GeSi5C2 in R3m / r2SCAN / E<sub>f</sub>: 0.3 eV per atom
SnGeSiO<sub>6</sub> in P312, trigonal, -3% biaxial strain in the (0001) plane / N12 / relative permittivity ε<sub>r</sub> (electronic contribution, averaged over directions): 3.824 / n<sub>avg</sub> (long-wavelength limit, mean over directions): 1.956 / n<sub>e</sub> − n<sub>o</sub>: 0.006
H<sub>4</sub>MgCdO<sub>4</sub> in P1, triclinic / MACE-MPA-0 (machine-learned potential) / V/N: 9 A^3/atom
CdV<sub>2</sub>O<sub>6</sub> in Amm2, orthorhombic / PBEsol / static dielectric constant: 14
BaAuIn in P-6m2, hexagonal / SG4 / ρ<sub>0λ</sub> within the basal plane: 16.75 10⁻¹⁶ Ω m² / ρ<sub>0λ</sub> along c: 14.37 10⁻¹⁶ Ω m²
SnZn4Se5 in I-4 / HSE06 / E<sub>f</sub>: -0.7 eV per atom
VTaNbC<sub>3</sub> in P4mm, tetragonal / AM05 / theoretical VBM–CBM gap: 0.0 eV
LaYOs<sub>2</sub>Ge<sub>2</sub>Si<sub>4</sub> in Amm2, orthorhombic / rev-vdW-DF2 / N(E) within ~0.2 eV of E<sub>F</sub>: 0.380 states/eV per atom
Cd<sub>2</sub>Si<sub>2</sub>AsP<sub>3</sub> in C2, monoclinic / mBJ / theoretical VBM–CBM gap: 2.0 eV
AlSbSe<sub>3</sub> in C2/m, monoclinic / rVV10 / ⟨d⟩ from the Sb site to its 3 NNs: 2.646 Å
Ag2HgGeTe4 in I-42m, +1% biaxial strain in the (100) plane / PET-OMat-S+D3(BJ) (machine-learned potential) / strain energy per atom: 0.671 meV atom⁻¹ / mean biaxial stress (tension positive): 0.330 GPa
In<sub>2</sub>Al<sub>3</sub>As<sub>3</sub>P<sub>2</sub> in R3m, rhombohedral / PET-OMat-S (machine-learned potential) / compression modulus: 64 GPa
Ag<sub>2</sub>Pb<sub>2</sub>S<sub>3</sub> in C2/m, monoclinic / PBEsol / Debye temperature from elastic wave velocities: 170.5 K
LaAuSi in I-4m2, tetragonal / MACE-MPA-0 (machine-learned potential) / V/N: 24 A^3/atom
MnIn in P6/mmm, hexagonal / PBEsol+SOC / N(E) within ~0.2 eV of E<sub>F</sub>: 1.207 states/eV per atom / max. atomic spin moment m<sub>s</sub>: 3.205 μ_B / maximum absolute site-resolved orbital moment m<sub>orb</sub>: 0.009 μ_B
Sc<sub>2</sub>O<sub>2</sub>Te in P-3m1, trigonal / PET-OMAD-S (machine-learned potential) / G<sub>VRH</sub>: 58.29 GPa / Hill-averaged Young's modulus: 150.9 GPa / second-order elastic constant C<sub>11</sub>: 186.1 GPa / second-order elastic constant C<sub>12</sub>: 93.03 GPa / second-order elastic constant C<sub>13</sub>: 82.95 GPa / second-order elastic constant C<sub>33</sub>: 211.9 GPa
AuInSn in P4<sub>2</sub>/mmc, tetragonal / HSE06 / lowest ω<sub>opt</sub>(Γ) (< 0 if imaginary): 47.75 cm-1
PbP in R3m, rhombohedral / r2SCAN+rVV10 / V/N: 28 A^3/atom
Mn3Ge in I4/mmm, +1% biaxial strain in the (100) plane / LDA (remark: not the ground state) / magnetic moment per atom: 1.0 μB per atom; vs experimental value: unstrained Mn3Ge (D0_22, I4/mmm): saturation moment per atom = 0.23 μB (298 K, composition Mn3.4Ge)
Hf<sub>3</sub>Co<sub>2</sub>In<sub>3</sub> in P-62m, hexagonal / PBEsol (remark: without LO-TO splitting) / highest-frequency Γ mode without LO–TO splitting: 210 cm-1
SnB<sub>2</sub>O<sub>3</sub>H<sub>2</sub> in P31m, trigonal / RPA@r2SCAN / E<sub>f</sub>: -1.5 eV per atom
Ga<sub>3</sub>AlN<sub>3</sub>As in P3m1, trigonal / r2SCAN-L / V/N: 14 A^3/atom
InAl<sub>2</sub>NAs<sub>2</sub> in P3m1, trigonal, +3% biaxial strain in the (0001) plane, other dimensions held / LDA / strain energy per atom: 20.97 meV atom⁻¹ / mean biaxial stress (tension positive): 5.301 GPa
Mn<sub>2</sub>FeCoAl<sub>8</sub> in I4/mmm, tetragonal / HSE06 (remark: doubtful) / E<sub>f</sub>: 0.0 eV per atom
orthorhombic ZnSiN<sub>2</sub>, +1% biaxial strain in the (001) plane / PBEsol / V/N: 10 A^3/atom
W<sub>4</sub>Se<sub>3</sub>STe<sub>4</sub> in Pm, monoclinic / optB88-vdW / V/N: 24 A^3/atom
NbAs<sub>2</sub> in C2/m, monoclinic / HISS+SOC / V/N: 18 A^3/atom; vs experimental value: volume = 18.01 Å³/atom (295 K, diffraction)
PtPd<sub>2</sub> in P-3m1, trigonal, +3% biaxial strain in the (0001) plane, other dimensions held / EAM (force field) / strain energy per atom: 37.75 meV atom⁻¹ / mean biaxial stress (tension positive): 11.91 GPa
TiNbNi in Fmmm, orthorhombic / r2SCAN / EPC constant λ: 0.521 / electron MFP at room temperature: 2.492 nm
TaMo<sub>5</sub> in P-3m1, trigonal / r2SCAN / N(E) within ~0.2 eV of E<sub>F</sub>: 0.502 states/eV per atom / polarization-averaged intraband plasma energy: 7.578 eV / ħω_p,ab: 7.510 eV / ħω_p,c: 7.711 eV / directionally averaged resistivity–mean free path product: 7.660 10⁻¹⁶ Ω m² / ρ<sub>0λ</sub> within the basal plane: 7.834 10⁻¹⁶ Ω m²
Pd<sub>3</sub>Au in I4/mmm, tetragonal, at 8 GPa / HSE06 / theoretical VBM–CBM gap: 0.0 eV
CsRbCdMg<sub>2</sub>O<sub>4</sub> in Cm, monoclinic / PBEsol / lowest ω<sub>opt</sub>(Γ) (< 0 if imaginary): 29.07 cm-1 / relative permittivity ε<sub>r</sub> (electronic contribution, averaged over directions): 3.787 / n<sub>avg</sub> (long-wavelength limit, mean over directions): 1.946